Calculated properties

When monoclinic Ge<sub>2</sub>O<sub>6</sub>Sn (001) in C2/c, #15 (thickness t = 10.6 Å) is calculated with r²SCAN, the electron affinity is 5.68 eV. When a (0001) surface slab of iron (roughly 10 Å in thickness, outermost Fe sites occupied by Ru) is calculated with optB88-vdW, the electron work function is 5.47 eV. We ran GGA-PBE on a neutral aluminum-on-gallium antisite defect (Al<sub>Ga</sub>) (site 1 of 3) in trigonal ordered Ga<sub>0.5</sub>Al<sub>0.5</sub>N in P3m1, #156 (48 atoms per supercell) and found that its mean radial displacement of the defect's first coordination shell (positive outward) is -0.051 Å and its maximum atomic displacement in the host lattice is 0.062 Å. When a neutral vacancy on the germanium sublattice (V<sub>Ge</sub>) in rhombohedral ordered Si<sub>0.5</sub>Ge<sub>0.5</sub> in R-3m, #166 (silicon-rich, 64 atoms/cell) is calculated with MACE-MPA-0 (machine-learned potential), the E<sub>form</sub> is 2.55 eV. When LiZnAs (F-43m) is measured, the band gap is 1.51 eV (300 K, optical absorption edge). When half-Heusler lithium zinc arsenide is calculated with LAK, the calculated electronic band gap is 1.69 eV. When rhombohedral Al<sub>4</sub>CoRu (11-20) in R-3m, #166 (thickness t = 6.1 Å) is calculated with GGA-PBE, the surface energy is 1.47 J/m2. We ran HSE06@PBE on scheelite hafnium germanate (001) (thickness t = 7.8 Å) and found that its calculated electronic band gap is 5.55 eV. We ran rSCAN on Hf3TiMo2N6 in P-62m (remark: doubtful: it includes the strain energy of another functional's geometry) and found that its ΔE<sub>mix</sub> vs. P-6m2 HfTiN<sub>2</sub> and P-6m2 HfMoN<sub>2</sub> is -52.81 meV per atom. We ran optB88-vdW on a sheet of CdGeBr2Cl4 and found that its calculated electronic band gap is 2.14 eV. We ran GGA-PBEsol on the (11-20) surface of delafossite PdCoO2 in R-3m (4.2 Å film) and found that its density of states N(E) averaged over approximately E<sub>F</sub> ± 0.2 eV is 0.823 states/eV per atom, its spin polarization around the Fermi energy is -32.65 % and its max. atomic spin moment m<sub>s</sub> is 1.530 μ_B. When LaVO4 (monoclinic monazite, P21/c) is measured, the band gap is 3.4 eV (powder, 300 K, diffuse reflectance). We ran HSEsol on tetragonal lanthanum vanadate and found that its calculated electronic band gap is 4.49 eV. When a neutral vacancy on the aluminum sublattice (V<sub>Al</sub>) (6-fold site) in monoclinic AlN<sub>3</sub>ScY in Pm, #6 (24-atom cell, chemical potentials of the pure elements) is calculated with MACE-MPA-0 (machine-learned potential), the E<sub>form</sub> is 6.75 eV. When the (110) surface of IrSn4 in Ccce (11.3 Å film) is calculated with RPBE, the electron work function is 3.96 eV. We ran PBE+D3(BJ) on copper at the cadmium position (Cu<sub>Cd</sub>) in tetragonal cadmium chloride in P-4m2, #115 (1 of 8 replaced) and found that its substitution energy E<sub>sub</sub> is 2.24 eV. We ran PBE+D4 on orthorhombic antimony sulfobromide in Pnma, #62 (remark: doubtful: it includes the strain energy of another functional's geometry) and found that its formation energy is -0.62 eV per atom. When VMoCo3Ni in C2 is calculated with GGA-PBE, the average nearest-neighbor distance around Ni (CN = 12) is 2.554 Å and the average nearest-neighbor distance around Co (CN = 12) is 2.551 Å. We ran RPBE on TiWCr2C2 in P4mm (remark: doubtful: it includes the strain energy of another functional's geometry) and found that its formation energy is -0.29 eV per atom. We ran r²SCAN on a (010) surface slab of gold monoselenide (thickness t ≈ 8 Å) (remark: doubtful: so small a gap may close between the k-points) and found that its calculated electronic band gap is 0.02 eV. We ran GGA-PBEsol on the (11-20) surface of HfWCN in P3m1 (8.9 Å film) and found that its density of states N(E) averaged over approximately E<sub>F</sub> ± 0.2 eV is 0.550 states/eV per atom. We ran rigid-ion Morse (force field) on rhombohedral ordered Mg<sub>0.5</sub>Zn<sub>0.5</sub>GeO<sub>3</sub> in R3, #146 and found that its Hill shear modulus is 89.70 GPa, its polycrystalline Young's modulus (Hill) is 232.4 GPa, its c<sub>11</sub> is 383.4 GPa, its c<sub>12</sub> is 147.9 GPa, its c<sub>13</sub> is 88.81 GPa and its c<sub>33</sub> is 309.1 GPa. When monoclinic Cu<sub>5</sub>Ni<sub>2</sub> in C2/m, #12 is calculated with GGA-PBE (remark: doubtful: it includes the strain energy of another functional's geometry), the formation energy is 0.03 eV per atom. We ran optB88-vdW on a sheet of SnSb2Te4 in R-3m (1 layer) and found that its calculated minimum direct band gap is 0.918 eV. We ran GGA-PBEsol on the (111) surface of antifluorite Li2Se in Fm-3m (13.7 Å film) and found that its ionization potential (IP) is 4.54 eV. When phosphorus at the selenium position (P<sub>Se</sub>) in rhombohedral B<sub>2</sub>CSe in R3m, #160 (1 of 7 replaced) is calculated with GGA-PBE (remark: doubtful: the moment doesn't fit the electron count, so bands are partly filled on this k-mesh), the total spin moment m<sub>s</sub> of the cell is 0.550 μ_B and the max. atomic spin moment m<sub>s</sub> is 0.031 μ_B. When a 2D sheet of trigonal HfSSe in P3m1, #156 (1L) is calculated with PBE+D3(BJ), the calculated minimum direct band gap is 1.601 eV. We ran GGA-PBEsol on B2 cobalt aluminide (110) in Pm-3m, #221 (thickness t = 4.0 Å) (remark: doubtful: it includes the strain energy of another functional's geometry) and found that its surface energy is 2.74 J/m2. We ran GGA-PBEsol on triclinic ordered PbSe<sub>0.5</sub>Te<sub>0.5</sub> in P-1, #2 and found that its cell parameter a is 4.434 Å, its lattice parameter b is 7.661 Å and its c is 7.690 Å. When monoclinic Hf<sub>2</sub>S<sub>3</sub>Te<sub>3</sub>V in Cm, #8 is calculated with rev-vdW-DF2 (remark: doubtful), the mean interlayer spacing ⟨d⟩ is 6.333 Å. When orthorhombic ordered Zr<sub>0.2</sub>Ti<sub>0.8</sub>N (001) in Immm, #71 (thickness t = 15.1 Å) is calculated with GGA-PBEsol, the surface energy is 2.91 J/m2. When tetragonal CrN<sub>3</sub>Ti<sub>2</sub> in I4/mmm, #139 is calculated with PET-OMat-S (machine-learned potential), the cell volume per atom is 9.3 Å³ per atom. When iron at the manganese position (Fe<sub>Mn</sub>) in AlB2-type manganese diboride (1 of 8 replaced) is calculated with GGA-PBE, the cell parameter a is 2.990 Å, the c is 2.965 Å, the average distance from the impurity site to the 12 nearest atoms is 2.274 Å and the relative change in mean atomic volume is -0.169 %. When the (110) surface of Cr3Te4 in C2/m (11.2 Å film) is calculated with HSE, the calculated electronic band gap is 0.00 eV.